Computed values

compound & space group & system & functional & remark & result & measured \\
\hline
LiNaO$_6$TaV & R3 & biaxially strained by +2.4% in the (11-20) plane, cell otherwise fixed & PET-OMAD-S+D3(BJ) (machine-learned potential) & - & elastic strain energy 10.22 meV atom⁻¹; direction-averaged in-plane stress σ$_{ip}$ (positive for tension) 6.168 GPa & - \\
ordered Al$_{0.75}$Ga$_{0.25}$As & P-43m & - & PBE+D3(BJ) & - & average volume per atom 22.8 Å³/atom & - \\
CoRuSb$_2$Si$_2$ & R3m & biaxially strained by -1% in the (0001) plane & DFT-PBEsol & - & average volume per atom 17.1 Å³/atom & - \\
FeIn$_4$MnO$_8$ & F-43m & biaxially strained by -1% in the (001) plane & PW91 & not the ground state & net spin moment 0.65 μB per atom & - \\
HfZrSi2O8 & I-4 & -1% uniaxial strain along [001] & DFT-PBE & doubtful & m$_h$* (harmonic average over directions) 1.451 mₑ & - \\
GeMo2SnTe6 & R3 & -0.5% biaxial strain in the (0001) plane & rev-vdW-DF2 & - & calculated E$_{gap}$ 0.00 eV & - \\
FeO$_8$S$_3$Zn & C2 & - & PBE+U & - & largest single-site spin moment (m$_{max}$) 3.760 μ_B & - \\
AlCo & R-3m & uniaxial [11-20] strain of +1.5% & LAK & - & electronic density of states near the Fermi level (within about 0.2 eV) 0.501 states/eV per atom; mean Fermi velocity ⟨v$_F$⟩ 4.680 10⁵ m/s; spin polarization near the Fermi level -43.15 %; largest single-site spin moment (m$_{max}$) 1.570 μ_B & - \\
CoS$_6$Sr$_2$W & Fm-3m & pressurized to 8 GPa & rVV10 & - & net spin moment 0.09 μB per atom & - \\
ordered Ga$_{0.5}$Al$_{0.5}$N & Pmn2$_1$ & pressurized to 4 GPa & GW (G₀W₀@PBEsol) & - & calculated E$_{gap}$ 4.56 eV & - \\
ordered AlAs$_{0.25}$Sb$_{0.75}$ & R3m & biaxially strained by +3% in the (0001) plane, cell otherwise fixed & PET-OMat-S+D3(BJ) (machine-learned potential) & - & elastic strain energy 19.99 meV atom⁻¹; direction-averaged in-plane stress σ$_{ip}$ (positive for tension) 3.627 GPa & - \\
fluorite-type PtSn2 & Fm-3m & - & DFT (LDA) & - & average volume per atom 22.0 Å³/atom & volume = 22.25 Å³/atom (diffraction) \\
BaHf$_2$O$_6$Sr & P4/mmm & biaxially strained by +1.5% in the (001) plane & HSE06@PBE & - & calculated E$_{gap}$ 5.32 eV & - \\
TaMoN2 & P-6 & - & MACE-MPA-0 (machine-learned potential) & without LO-TO splitting & highest phonon wavenumber at q = 0 (without LO–TO splitting) 544 1/cm & - \\
half-Heusler BiCoZr & - & uniaxial [001] strain of -1.5% & MACE-MPA-0 (machine-learned potential) & without LO-TO splitting & highest phonon wavenumber at q = 0 (without LO–TO splitting) 228 1/cm & - \\
Co$_2$CuFe & P4/mmm & - & DFT (LDA) & - & average volume per atom 10.4 Å³/atom & - \\
BiSbTe$_3$ & Pmc2$_1$ & - & HSE06@PBE & - & calculated minimum direct band gap 0.970 eV & - \\
CdHg$_2$Te$_5$Zn$_2$ & Imm2 & - & DFT-PBEsol & - & average volume per atom 31.7 Å³/atom & - \\
La2Bi & I4/mmm & - & DFT-PBEsol & - & average volume per atom 32.7 Å³/atom & - \\
SiSmZn & P4/nmm & uniaxial [100] strain of -3% & SevenNet-0 (machine-learned potential) & - & average volume per atom 20.2 Å³/atom & - \\
Hf$_2$O$_8$SiSn & I-4m2 & biaxially strained by +2% in the (001) plane & DFT (LDA) & doubtful & maximum distance from Hf to its first-shell neighbors 2.207 Å & - \\
Rb2S3 & Cmc21 & +0.5% biaxial strain in the (100) plane & DFT-PBE & - & electron band mass 0.66 mₑ & - \\
Al$_2$GaIn$_2$P$_5$ & R3m & biaxially strained by +1% in the (10-10) plane, cell otherwise fixed & DFT-PBEsol & - & calculated minimum direct band gap 0.949 eV & - \\
As$_2$Cl$_2$NbSb & P3m1 & - & PBE+D3(BJ) & - & formation energy from the elements -0.30 eV/atom & - \\
O$_4$TiV & I-4m2 & biaxially strained by -0.75% in the (001) plane & DFT (LDA) & - & net spin moment 0.14 μB per atom & - \\
corundum O$_3$V$_2$ & - & biaxially strained by -0.75% in the (0001) plane & DFT-PBEsol & doubtful & electronic density of states near the Fermi level (within about 0.2 eV) 0.311 states/eV per atom; spin polarization near the Fermi level 5.61 % & - \\
NaLiBr2 & P4/mmm & - & DFT-PBEsol & - & lowest zone-center optical phonon frequency (negative if imaginary) 47.04 1/cm; average electronic part of the relative permittivity 3.187; orientationally averaged refractive index in the long-wavelength limit 1.785; Δn (n$_e$ − n$_o$) 0.000 & - \\
Ge$_3$Ni$_2$ & P-3m1 & - & PET-OMat-S (machine-learned potential) & doubtful: it relaxed to a cell whose proportions differ from the given one's by over 8% & arithmetic mean of the Voigt and Reuss shear moduli 15.53 GPa; E$_{Hill}$ 44.52 GPa; elastic stiffness coefficient c$_{11}$ 126.9 GPa; elastic stiffness coefficient c$_{12}$ 98.40 GPa; elastic stiffness coefficient c$_{13}$ 98.29 GPa; elastic stiffness coefficient c$_{33}$ 159.5 GPa & - \\
CdMg$_2$Se$_4$Zn & R-3m & - & mBJ & doubtful & m$_h$* (harmonic average over directions) 0.720 mₑ & - \\
Na2O & Pn-3m & - & PBE+U & - & calculated E$_{gap}$ 0.65 eV & - \\
HfMnO$_6$Sr$_2$ & P4/mmm & pressurized to 20 GPa & SevenNet-l3i5 (machine-learned potential) & not the ground state & average volume per atom 11.7 Å³/atom & - \\
Al$_3$C$_6$Zr$_4$ & P6$_3$/mmc & [0001], [11-20] shear strain component = +3.6% & DFT-PBE & - & electronic density of states near the Fermi level (within about 0.4 eV) 0.096 states/eV per atom & - \\